Computed values

CdZnSe2 in P63mc
functional: HSE06
theoretical VBM–CBM gap: 1.4 eV
measured: CdZnSe2 (alloy, F-43m): band gap = 2.1 eV (experimental value quoted from Adachi's 2009 compilation)

ordered Cd$_{0.25}$Zn$_{0.75}$O in P1, triclinic
functional: PBE
theoretical VBM–CBM gap: 0.4 eV
measured: Cd0.25Zn0.75O (alloy, P63mc): band gap = 2.46 eV (film, near-band-edge luminescence)